First-principles data

DFT-PBEsol predicts that ordered In0.5Ga2.5N2As (Cm) has a cell volume per atom of 15 Å^3/atom.
rigid-ion Morse (force field) gives lithia (Li2O) (Fm-3m) (-1% biaxial strain in the (111) plane) (remark: without LO-TO splitting) a highest optical phonon frequency at Γ of 591 cm^-1. In experiments on unstrained Li2O (antifluorite, Fm-3m), the highest zone-centre phonon is 520 cm⁻¹ (powder, Raman spectroscopy).
rev-vdW-DF2 gives Fe2PCl (P4mm) (+2% uniaxial strain along [110]) a magnetization M of 1.1 μB per atom.
DFT-PBE gives PbTiO3 (Pm-3m) (on the lattice of PbHfO3) a B0 of 87 GPa. In experiments on unstrained PbTiO3 (P4mm), the bulk modulus is 81.56 GPa.
PBE+U predicts that Zn2MnSiO5 (P4/nmm) has an E_form of -2.2 eV atom⁻¹.
DFT-PBEsol gives WC (P63mc) a DOS near EF (about ±0.2 eV) of 0.233 states/eV per atom.
DFT-PBE predicts that ordered Hf0.5Ti0.5VO4 (Cmm2) has a DOS near EF (about ±0.4 eV) of 0.358 states/eV per atom, a spin polarisation of the electronic states near the Fermi level of 94.36 % and a highest spin magnetic moment among all atomic sites of 1.194 μ_B.
DFT-PBE predicts that Ta2Se5 (I4/mmm) (on the lattice of Ta2S5) has a DOS near EF (about ±0.2 eV) of 0.450 states/eV per atom.